Formula  Symmetry  System  observed  Method  Remark  Result
Pb2HfTiO6  I4/m, no. 87  uniaxially strained by +1.5% along [100]  -  DFT-PBE  -  lattice parameter c 8.126 angstrom; volumetric mass density 9.139 g/cm³; mean distance to the closest neighbouring atom 2.134 angstrom; shortest Pb–neighbor distance in the first coordination shell 2.665 angstrom; first-shell Pb bond distance (max.) 3.090 angstrom; average transverse strain -0.413 %
HfW2MoN4  P-6m2, no. 187  uniaxially strained by +1.5% along [0001]  -  DFT-PBEsol  -  atomic volume 10.4 A^3/atom
LuTaO4  Pmn21, no. 31  -  LuTaO4 (P2/c): volume = 11.92 Å³/atom (diffraction)  SevenNet-l3i5 (machine-learned potential)  -  atomic volume 21.3 A^3/atom
Mo4HgPb  C2/m, no. 12  -  -  vdW-DF-C09  -  atomic volume 17.3 A^3/atom
Ti2SiGe  C2/m  -  -  PET-MAD-S 1.6 (machine-learned potential)  -  heat of formation -0.51 eV atom⁻¹
ZrCl4  P2/c, no. 13  uniaxially strained by -1.5% along [010]  -  DFT (LDA)  -  computed minimum direct band gap 3.353 eV
CdPb3O4  -  2D sheet, in-plane strain: +2.4%, biaxial  -  DFT-PBEsol  doubtful  ionisation energy 4.16 eV
zinc-blende HgSe  -  +4.5% biaxial strain parallel to (001)  unstrained HgSe (F-43m): highest zone-centre phonon = 133 cm⁻¹ (90 K, Raman scattering)  Stillinger-Weber (force field)  without LO-TO splitting  ω_max(Γ) 210 1/cm
simple cubic Sb  -  -  -  PBE+SOC  -  DOS within ~0.4 eV of E_F 0.587 states/eV per atom
hexagonal NiSe  P63/mmc, no. 194  external pressure of 2.5 GPa  NiSe (P63/mmc) at ambient pressure: volume = 15.51 Å³/atom (diffraction)  DFT-r2SCAN  -  atomic volume 14.9 A^3/atom
wurtzite BN  -  uniaxially strained by +1% along [1-100]  unstrained BN (phase not stated): static permittivity = 7.1  DFT (LDA)  -  static ε_r 6.7
CoZnTe2  R3m, no. 160  -  -  DFT (LDA)  -  net magnetization 0.25 Bohr magnetons per atom
WO3  Cmcm  -2% uniaxial strain along [100]  unstrained WO3 (P21/c): band gap = 2.7 eV (indirect)  HSE06@PBE  -  computed band gap 3.04 eV
GaAl4P5  R3m, no. 160  +2% biaxial strain parallel to (0001)  -  PET-OMat-S (machine-learned potential)  -  strain-induced change in total energy 9.189 meV atom⁻¹; average in-plane stress (tensile positive) 3.433 GPa
hexagonal La2O3  P-3m1, no. 164  -  static permittivity = 30 (approximate)  r2SCAN+D4  -  static ε_r 25.4
GeSi5  Imm2  -  -  WC  doubtful: it includes the strain energy of another functional's geometry  heat of formation 0.01 eV atom⁻¹
MgZnSi2O6  Pmc21, no. 26  -  -  DFT-r2SCAN  doubtful: it includes the strain energy of another functional's geometry  heat of formation -2.60 eV atom⁻¹
RbAgI2  P-3m1, no. 164  -  -  DFT-PBEsol  -  harmonic average of the effective mass of holes over crystal directions 0.834 m_0
Al4TeSe2S  P3m1, no. 156  -1.5% biaxial strain parallel to (0001)  -  DFT (LDA)  -  strain-induced change in total energy 4.044 meV atom⁻¹; average in-plane stress (tensile positive) -1.818 GPa
Ba2ZrNbO6  P4/mmm, no. 123  -0.8% biaxial strain parallel to (100)  -  DFT-PBE  -  DOS within ~0.2 eV of E_F 0.210 states/eV per atom
GeBi2Te4  -  2D sheet  -  DFT-HSE06  -  ionisation energy 5.55 eV
W2MoSe9  Cmmm, no. 65  -  -  WC  -  DOS within ~0.4 eV of E_F 0.777 states/eV per atom
austenitic Ni2MnGa  -  +1.5% biaxial strain parallel to (111)  unstrained Ni2MnGa (L21, Fm-3m): density = 8.13 g/cm³ (powder, X-ray density from cell 5.825 A, X-ray diffraction); unstrained Ni2MnGa (L2_1, Fm-3m): a = 5.825 Å (298 K)  DFT-PBEsol  -  lattice constant a 5.754 angstrom; volumetric mass density 8.442 g/cm³; mean distance to the closest neighbouring atom 2.452 angstrom; shortest Ga–neighbor distance in the first coordination shell 2.451 angstrom; first-shell Ga bond distance (max.) 2.505 angstrom; lattice strain Δd/d_0 of the (111) planes -0.770 %
Li4AgCuBi2  R3m, no. 160  -  -  PET-OMat-S (machine-learned potential)  -  bulk elastic modulus 42 GPa